DFT results

According to DFT (LDA), Ga<sub>5</sub>P<sub>4</sub>As (100) (Imm2) (7.9 Å thick) has an ionization energy of 5.39 eV.

At the DFT-PBEsol level, CoPtNiAl<sub>3</sub> (010) (Amm2) (6.2 Å thick) shows a density of states N(E) averaged over approximately E<sub>F</sub> ± 0.2 eV of 0.546 states/eV per atom and an electron spin polarization in an energy window around E<sub>F</sub> of 0.88 %.

According to DFT-PBEsol, BiTaTe<sub>4</sub> (100) (Pmn2<sub>1</sub>) (3.9 Å thick) has a calculated E<sub>gap</sub> of 1.80 eV.

At the DFT-PBEsol level, the neutral Ge vacancy (site 1 of 2) in SnGe<sub>2</sub>SiO<sub>8</sub> (Cmm2) (supercell of 24 atoms) (remark: doubtful: the moment doesn't fit the electron count, so bands are partly filled on this k-mesh) shows a net spin magnetization integrated over the cell of 2.343 μ_B and a maximum local spin moment of 0.567 μ_B.

At the DFT-r2SCAN level, 4H-ZnS shows a cell parameter a of 3.809 Å and a c of 12.47 Å. Experimentally, it has a = 3.82, c = 12.48 Å (4H).

According to DFT-PBEsol, As substituting for Ge in GeSi<sub>3</sub> (R-3) (1 of 8 replaced) has a density of states N(E) averaged over approximately E<sub>F</sub> ± 0.4 eV of 0.197 states/eV per atom.

According to r2SCAN+rVV10, GaAl<sub>2</sub>PSbAs (P1) (remark: doubtful) has an effective mass of electrons of 0.35 m_0.

According to DFT (LDA), MnB2 (P6/mmm) has a density of states N(E) averaged over approximately E<sub>F</sub> ± 0.4 eV of 0.317 states/eV per atom and a maximum local spin moment of 2.005 μ_B. Experimentally, it has an ordered moment of 2.6 μB (powder, for Mn, neutron diffraction).